DFT results

P on the Te site (P_Te) in stannite Cu₂HgSnTe₄ (1 of 16 replaced) was studied in HSE06, where its calculated maximum gap around the Fermi energy equals 0.412 eV and its calculated occupied-unoccupied gap equals 0.000 eV.
Within TASK, Te on the Se site (Te_Se) (site 2 of 5) in a sheet of W₂Mo₃Se₁₀ (1 of 20 replaced) is found to have a calculated maximum gap around the Fermi energy of 1.699 eV and a calculated occupied-unoccupied gap of 1.699 eV.
Within PBEsol+D3(BJ), a neutral Cu vacancy defect (Vac_Cu) in BaSrCu₂S₂F₂ [P4mm, #99] (supercell of 32 atoms) is found to have a calculated maximum gap around the Fermi energy of 1.726 eV and a calculated occupied-unoccupied gap of 0.000 eV.
I on the S site (I_S) (site 2 of 3) in γ-lithium tetrathiophosphate (1 of 16 replaced) was studied in GW (G0W0@r2SCAN) (remark: doubtful), where its calculated maximum gap around the Fermi energy equals 2.100 eV.
A neutral S interstitial in Zn6S2SeTe3 [Cm] (36-atom cell) was studied in r2SCAN, where its calculated maximum gap around the Fermi energy equals 1.438 eV and its calculated occupied-unoccupied gap equals 1.438 eV.
Within DSH, CaLa2ThN4 [I4/mmm] is found to have a calculated maximum gap around the Fermi energy of 1.322 eV and a calculated occupied-unoccupied gap of 1.322 eV.
Within HSE06, TaVO₅ [Pmc2₁, #26] is found to have a calculated maximum gap around the Fermi energy of 2.859 eV and a calculated occupied-unoccupied gap of 2.859 eV.
Within HSE06, Ge on the P site (Ge_P) in hexagonal lanthanum(III) phosphate (1 of 6 replaced) (remark: doubtful: the run may have ended in a false, metastable or unconverged electronic or spin state) is found to have a calculated maximum gap around the Fermi energy of 6.274 eV and a calculated occupied-unoccupied gap of 0.000 eV. As measured, undoped LaPO4 (P21/c) has a band gap of 8.7 eV.
Ga on the Al site (Ga_Al) (site 3 of 4) in ScAlN₂ [Pm, #6] (1 of 8 replaced) was studied in DD-r2SCANH, where its calculated maximum gap around the Fermi energy equals 4.992 eV and its calculated occupied-unoccupied gap equals 4.992 eV.
Within HSE06, K₂InBiBr₆ [R3, #146] is found to have a calculated maximum gap around the Fermi energy of 2.610 eV and a calculated occupied-unoccupied gap of 2.610 eV.
Within WC, wolframite-type nickel(II) molybdate (remark: not the ground state) is found to have a calculated maximum gap around the Fermi energy of 0.345 eV and a calculated occupied-unoccupied gap of 0.345 eV. When NiMoO4 (P2/c) is measured, the band gap is 1.7 eV (polycrystal, 295 K, optical reflectance edge).
Al on the Zn site (Al_Zn) (next to 4 Ir and 4 Zn) in TaIrZn₂ [F4̄3m, #216] (1 of 16 replaced) was studied in r2SCAN (remark: doubtful), where its calculated maximum gap around the Fermi energy equals 0.238 eV.
Neutral Ag on the Hf site (Ag_Hf) in AgInHfS₄ [Imma, #74] (supercell of 56 atoms) was studied in HSEsol, where its calculated maximum gap around the Fermi energy equals 0.891 eV, its net magnetic moment of the simulation cell (spin only) equals 1 μB and its max. atomic spin moment ms equals 0.170 μB.
strontium orthogermanate [P2₁/c, #14] was studied in HSE06, where its calculated maximum gap around the Fermi energy equals 5.500 eV and its calculated occupied-unoccupied gap equals 5.500 eV.
O on the F site (O_F) in potassium trifluorostannate(II) [R3̄, #148] (dopant: O, 8.33%) was studied in HSE06, where its calculated maximum gap around the Fermi energy equals 2.323 eV, its calculated occupied-unoccupied gap equals 1.769 eV, its net magnetic moment of the simulation cell (spin only) equals 1 μB and its max. atomic spin moment ms equals 0.189 μB.
Ni on the Sb site (Ni_Sb) in Sb₂Se₂Te [R3̄m, #166] (1 of 26 replaced) was studied in HSE06 (remark: doubtful: the k-mesh, or the interpolation on it, may be too coarse), where its calculated maximum gap around the Fermi energy equals 0.647 eV and its net magnetic moment of the simulation cell (spin only) equals 3 μB.
B4 magnesium selenide was studied in GAM, where its calculated maximum gap around the Fermi energy equals 2.558 eV and its calculated occupied-unoccupied gap equals 2.558 eV. Experimentally, MgSe (zinc blende, F-43m) has a band gap of 4.05 eV (300 K).
Fe substituting for Ru in Mg2RuH4 [Cmcm] (1 in 8) was studied in HISS, where its calculated maximum gap around the Fermi energy equals 1.948 eV and its calculated occupied-unoccupied gap equals 1.948 eV.
Within HSE06, a Rb-on-K substitution in KHClI [Pm] (1 out of 8) is found to have a calculated maximum gap around the Fermi energy of 4.875 eV and a calculated occupied-unoccupied gap of 4.875 eV.
Zn on the Ga site (Zn_Ga) (site 1 of 2) in Ga₃AlP₄ [C222₁, #20] (1 of 12 replaced) was studied in HSE06, where its calculated maximum gap around the Fermi energy equals 2.178 eV and its calculated occupied-unoccupied gap equals 0.000 eV.
Pt on the In site (Pt_In) in wolframite indium orthotantalate (dopant: Pt, 12.5%) was studied in HSE06, where its calculated maximum gap around the Fermi energy equals 2.092 eV, its calculated occupied-unoccupied gap equals 2.092 eV, its net magnetic moment of the simulation cell (spin only) equals 1 μB and its max. atomic spin moment ms equals 0.596 μB.
Within DD-RSH-CAM, Ba on the K site (Ba_K) (site 2 of 2) in K₂PbHgCl₆ [R3, #146] (1 of 6 replaced) (remark: doubtful) is found to have a calculated maximum gap around the Fermi energy of 2.066 eV.
A neutral Se vacancy (site 2 of 5) in Sb2SnSe5 [P1] (32-atom cell) was studied in r2SCAN, where its calculated maximum gap around the Fermi energy equals 1.512 eV and its calculated occupied-unoccupied gap equals 1.512 eV.
Within r2SCAN, In₃Al₄As₇ [Cm, #8] is found to have a calculated maximum gap around the Fermi energy of 1.183 eV and a calculated occupied-unoccupied gap of 1.183 eV.